Experiment gives Si3N4 (β, P63/m) at ambient pressure a density of 3.1 g/cm³ (ceramic, hot-pressed). Calculations on β-silicon nitride (at 4 GPa, started as P63/m) with DFT-PBEsol yield a density ρ of 3.227 g/cm3, a mean distance to the closest neighbouring atom of 1.728 Å and a shortest interatomic distance involving Si of 1.725 Å.
With MACE-MPA-0 (machine-learned potential), we obtain for Ni₂PdSi₃ (space group #99) (+1% uniaxial strain along [100]) a volume per atom of 12 Å^3/atom.
Calculations on Pt₃TaS₆Se₂ (space group #10) (+1% biaxial strain in the (100) plane) with PBE+D3(BJ) yield a volume per atom of 19 Å^3/atom.
Calculations on VCuSSe (space group #25) (+1% biaxial strain in the (001) plane, other dimensions held) with DFT-PBEsol yield a N(E) within ~0.2 eV of EF of 0.412 states/eV per atom, an average band velocity magnitude at EF of 2.529 10⁵ m/s, a spin polarization around the Fermi energy of 99.91 %, a maximum local spin moment of 1.834 Bohr magnetons, a strain energy per atom of 2.035 meV/atom and a direction-averaged in-plane stress σip (positive for tension) of 1.761 GPa.
Experimentally, Si0.5Ge0.5 (alloy, amorphous) has an optical gap of 1.45 eV (film, hydrogenated a-Si,Ge:H, about 50 at.% Ge, glow discharge, Tauc plot). Calculations on ordered Si₀.₅Ge₀.₅ (space group #156) with DFT-PBEsol yield a theoretical VBM–CBM gap of 0.2 eV.
Calculations on BiRuO3 (space group R3c) with MACE-MPA-0 (machine-learned potential) yield a lowest ω_opt(Γ) (< 0 if imaginary) of 89.57 cm^-1.
In experiments on La2Al2O6 (R-3c), the formation enthalpy is -3588 kJ/mol (298 K). Calculations on LAO (LaAlO₃) (space group #156) with DFT-r2SCAN yield a formation enthalpy of -2.9 eV/atom.
Calculations on InVLu (space group #42) (+1.5% biaxial strain in the (010) plane) with DFT (LDA) yield a N(E) within ~0.4 eV of EF of 0.891 states/eV per atom and a maximum local spin moment of 1.769 Bohr magnetons.
With HSE06+D3(BJ), we obtain for PbSrSiGeO₆ (space group #47) a theoretical VBM–CBM gap of 1.8 eV.
When ZnTe (F-43m) at ambient pressure is measured, the band gap is 2.26 eV (298 K). Calculations on zinc telluride (ZnTe) (at 1 GPa) with RPBE+D3 yield a theoretical VBM–CBM gap of 1.3 eV.
Experiment gives CdF2 (Fm-3m) a volume of 13.03 Å³/atom (diffraction). Calculations on cadmium fluoride (CdF₂) (space group #136) with MACE-MPA-0 (machine-learned potential) yield a volume per atom of 16 Å^3/atom.
With HSE06@PBE, we obtain for a 2D slab of SnBa₃O₄ a theoretical minimum vertical band gap of 1.487 eV.
Calculations on perovskite strontium stannate (space group #62) with rigid-ion Morse (force field) yield a total-energy difference E − E_Pm3̄m of -4.66 meV/atom.
Calculations on BiCa₂Cl (space group #156) with DFT-PBEsol (remark: doubtful) yield a hole effective mass (harmonic mean over directions) of 0.650 m0.
With r2SCAN+rVV10, we obtain for ordered GaTe₀.₅Se₀.₅ (space group #160) (remark: doubtful: it includes the strain energy of another functional's geometry) a formation enthalpy of -0.5 eV/atom.
Calculations on NiRuSi₄ (space group #166) with MACE-MPA-0 (machine-learned potential) (remark: without LO-TO splitting) yield a highest Γ-point phonon frequency of 343 cm^-1.